DFT results

- CoCu2Al4 (Cm), (010) facet, thickness t = 4.1 Å: DFT-r2SCAN density of states N(E) averaged over approximately E_F ± 0.2 eV 0.365 states/eV per atom, largest on-site spin moment 1.639 μ_B
- Au6Cu5In, (001) slab, around 13 Å thick, {110} surface in the parent cubic setting, substitutional Ag on the outermost Au sites: DFT-PBEsol mean NN distance 2.640 angstrom, geometric thickness (center to center of the outermost atoms) 11.30 angstrom, distance from a substituent to the closest unsubstituted atom of the slab 2.644 angstrom
- RhNi4 (I4/m), (110) facet, thickness t = 11.9 Å: DFT-PBEsol mean NN distance 2.434 angstrom, film thickness measured between the outermost atomic centers 10.83 angstrom, minimum nearest-neighbour distance 2.397 angstrom
- silver indium sulfide (C2/m): DFT-PBEsol B_0 62 GPa; vs experiment: AgInS2 (chalcopyrite, I-42d): bulk modulus = 54.1 GPa
- Y3GeTe2 (Immm), neutral Y vacancy (site 1 of 2), 30-atom cell, from the pure elements: DFT-r2SCAN ΔE_f 2.42 eV
- Sr2SbBr (I41/amd): DFT-r2SCAN average volume per atom 36.6 Å3/atom
- CoNiGe (Pmc21), (100) facet, thickness t = 9.4 Å: DFT-PBEsol work function φ 4.90 eV
- Y3GaS6 (Cmc21), Zn_Ga center, 1 in every 4 substituted: DFT-HSE06 (remark: doubtful: it includes the strain energy of another functional's geometry) substitutional energy 1.80 eV
- AuCu8, (101) slab, around 10 Å thick, {311} surface in the parent cubic setting, substitutional Mn on the outermost Cu sites: DFT-PBEsol density of states N(E) averaged over approximately E_F ± 0.2 eV 0.460 states/eV per atom, spin polarisation in the vicinity of the Fermi level -31.06 %, largest on-site spin moment 3.755 μ_B
- corundum-type vanadium(III) oxide (R-3c), (10-11) facet, thickness t = 7.9 Å: r2SCAN+D3(BJ) (remark: doubtful) surface energy γ 2.10 J/m2
- Sr2AsI (R-3m), (11-20) facet, thickness t = 18.2 Å: DFT-PBEsol surface energy γ 0.67 J/m2
- cadmium telluride (P42/mnm): DFT-PBEsol average volume per atom 36.0 Å3/atom; vs experiment: CdTe (F-43m): volume = 34.01 Å³/atom (diffraction)
- YRh2Ga2 (P4/nmm), (100) surface, 6.3 Å film: HISS work function φ 4.26 eV
- Ba3HfSn2O9 (P-3m1), Na_Ba center (site 2 of 2), 1 in every 9 substituted: r2SCAN+D3(BJ) largest on-site spin moment 0.048 μ_B
- MnFeCo3Ni2Pd (P-1): DFT-r2SCAN average volume per atom 11.9 Å3/atom
- InN (I4/mmm), under -2.4% of biaxial strain in the (001) plane: WC (remark: doubtful: the average over energy may be far from the value at the Fermi level itself, and can even change the other way) density of states N(E) averaged over approximately E_F ± 0.4 eV 0.105 states/eV per atom
- Ba7SrGe4As8 (P1): DFT-PBEsol onset of the high-absorption region (α ≥ 10/μm) 1.244 eV, optical reflectivity at a wavelength of 589 nm 40.12 %, real refractive index (589 nm) 3.569, imaginary refractive index (589 nm) 1.723, real refractive index (193 nm) 1.211, imaginary refractive index (193 nm) 1.986
- CsRb4F5 (C2/m), (100) facet, thickness t = 5.8 Å: DFT-HSE06 mean NN distance 2.581 angstrom, film thickness measured between the outermost atomic centers 4.139 angstrom, minimum nearest-neighbour distance 2.539 angstrom
- ScIrNiIn (F-43m), V_Ni (q = 0) center, 32 atoms per supercell: DFT-r2SCAN density of states N(E) averaged over approximately E_F ± 0.4 eV 0.536 states/eV per atom
- Mg6ZnGa (Amm2), V_Zn (q = 0) center, 32 atoms per supercell: DFT-HSE06 density of states N(E) averaged over approximately E_F ± 0.4 eV 0.323 states/eV per atom
- In3SbS6 (P21/m), (010) surface, 5.8 Å film: DFT (LDA) conduction band minimum below the vacuum level 5.09 eV
- cesium selenide, (010) slab, thickness ~10 Å, Tl replacing the outermost Cs atoms: DFT-r2SCAN conduction band minimum below the vacuum level 2.11 eV
- Cd3Hg3S4Se2 (P1): mBJ calculated band gap 1.14 eV
- Hf2ZrTi2S10 (P3m1), Bi_Ti center (site 1 of 2), 1 in every 6 substituted: DFT-HSE06 (remark: doubtful: it includes the strain energy of another functional's geometry) substitutional energy 4.45 eV
- HfSn2PtSe8 (Cm), 2D sheet, 1L: rVV10 conduction band minimum below the vacuum level 5.08 eV
- SrAg2S2 (I4/mmm): PET-MAD-S 1.6+D3(BJ) (machine-learned potential) average volume per atom 21.1 Å3/atom
- Na2TlFeO4 (P2/m), Hf substituting for Tl, 1 in 4: DFT-PBEsol calculated maximum bandgap in the neighbourhood of the Fermi energy 0.258 eV, calculated energy of the lowest unoccupied state relative to the highest occupied state 0.000 eV
- GeP (R-3m), sheet, 4 layers: DFT-r2SCAN IP 5.00 eV
- Rh5Co (P-3m1): r2SCAN+rVV10 net magnetization 0.48 Bohr magnetons per atom
- Sc2FeC2 (C2/m): DFT-HSE06 calculated band gap 0.00 eV
- Ta3W4Cr (P4/mmm): DFT (LDA) density of states N(E) averaged over approximately E_F ± 0.2 eV 0.484 states/eV per atom
- KRbCo4Se4 (Cmmm): DFT-PBEsol density of states N(E) averaged over approximately E_F ± 0.4 eV 0.859 states/eV per atom, spin polarisation in the vicinity of the Fermi level 22.92 %, modulus of rigidity (Hill average) 29.33 GPa, VRH Young's modulus 73.17 GPa, highest phonon frequency at q = 0 for the cell used in the calculation 270.9 cm^-1, largest on-site spin moment 0.767 μ_B